barium disilicide (space group P$\bar{3}$m1), fixed CaSi$_{2}$ cell
functional: DFT (PBE)
remark: without LO-TO splitting
highest zone-center phonon: 507 cm-1
lab value: BaSi2 (orthorhombic, Pnma): highest zone-centre phonon 486 cm⁻¹ (film, Raman microscopy)

PbCdSeTe (space group R3m), +1.6% uniaxial strain along [0001], other dimensions held
functional: DFT (r2SCAN)
remark: without LO-TO splitting
highest zone-center phonon: 131 cm-1

PbCaH4 (space group Pmn21)
functional: SevenNet-l3i5 (machine-learned potential)
remark: without LO-TO splitting
highest zone-center phonon: 1116 cm-1

Zn$_{5}$SeTe$_{4}$ (space group R3m)
functional: Stillinger-Weber (force field)
remark: without LO-TO splitting
highest zone-center phonon: 305 cm-1

CuPt-ordered GaAlAs2 (space group R3m)
functional: DFT-LDA
remark: without LO-TO splitting
highest zone-center phonon: 366 cm-1

CsLuF$_{4}$ (space group R$\bar{3}$m), fixed RbLuF$_{4}$ cell
functional: DFT (PBEsol)
remark: without LO-TO splitting
highest zone-center phonon: 535 cm-1

SnSiO$_{4}$ (space group Cmmm), biaxially strained by -0.5% in the (001) plane
functional: PET-MAD-S 1.6 (machine-learned potential)
remark: without LO-TO splitting
highest zone-center phonon: 862 cm-1

Na$_{3}$BiO$_{4}$ (space group Cmmm), (001) biaxial strain, ε$_{∥}$ = -2.4%, ε$_{⊥}$ = 0
functional: PET-OMat-S (machine-learned potential)
remark: without LO-TO splitting
highest zone-center phonon: 546 cm-1

cubic double perovskite BYNO, biaxially strained by +1% in the (111) plane
functional: DFT (PBEsol)
remark: without LO-TO splitting
highest zone-center phonon: 795 cm-1
lab value: unstrained Ba2YNbO6 (Fm-3m): highest zone-centre phonon 806 cm⁻¹ (powder, Raman)

Ag$_{2}$CuSn (space group P3m1)
functional: SevenNet-0 (machine-learned potential)
remark: without LO-TO splitting
highest zone-center phonon: 169 cm-1

L12 PdAu3 (space group Pm-3m), +3% uniaxial strain along [001]
functional: DFT (PBEsol)
remark: without LO-TO splitting
highest zone-center phonon: 175 cm-1

hexagonal lanthanum oxide (space group P$\bar{3}$m1), biaxially strained by -1.5% in the (0001) plane
functional: DFT (r2SCAN)
remark: without LO-TO splitting
highest zone-center phonon: 444 cm-1
lab value: unstrained La2O3 (P-3m1): highest zone-centre phonon 408 cm⁻¹ (single crystal, Raman spectroscopy)